Within DFT (PBEsol), triclinic BaAu₂SiS₃Se in P1 is found to have a calculated largest gap near E_F of 0.734 eV and a calculated electronic gap between occupied and empty levels of 0.734 eV. An atomically thin sheet of NaAlP₂Se₆ was studied in rev-vdW-DF2, where its calculated largest gap near E_F equals 2.174 eV and its calculated electronic gap between occupied and empty levels equals 2.174 eV. A neutral helium interstitial defect (Heᵢ) in orthorhombic CsRbAuP in Ama2 (32-atom host supercell) was studied in MS1, where its calculated largest gap near E_F equals 1.190 eV and its calculated electronic gap between occupied and empty levels equals 1.190 eV. Within HSE06+D3(BJ), a selenium atom occupying a bromine lattice site (Se_{Br}) in hexagonal YHBrI in P6₃mc (1/8 substitution) (remark: doubtful) is found to have a calculated largest gap near E_F of 3.232 eV, a total magnetic moment per cell of 1 Bohr magnetons and a largest single-site spin moment (m_max) of 0.549 Bohr magnetons. Within HSE06 hybrid DFT, a silver atom occupying a magnesium lattice site (Ag_{Mg}) in tetragonal Mg₂CdZn₂Te₅ in I4̄m2 (1/10 substitution) is found to have a calculated largest gap near E_F of 2.095 eV and a calculated electronic gap between occupied and empty levels of 0.000 eV. Within r2SCAN meta-GGA, trigonal Na₂SO₃ in P3̄ is found to have a calculated largest gap near E_F of 5.400 eV and a calculated electronic gap between occupied and empty levels of 5.400 eV. Within HSE06 hybrid DFT, a rhenium atom occupying a gallium lattice site (Re_{Ga}) in wurtzite GaN (1/18 substitution) is found to have a calculated largest gap near E_F of 2.462 eV and a calculated electronic gap between occupied and empty levels of 0.574 eV. Measurements on undoped GaN (wurtzite, P63mc) find a band gap of 3.51 eV (2 K). Within GFN1-xTB (tight binding), rhombohedral SnSi₅C₆ in R3 is found to have a calculated largest gap near E_F of 2.819 eV and a calculated electronic gap between occupied and empty levels of 2.819 eV.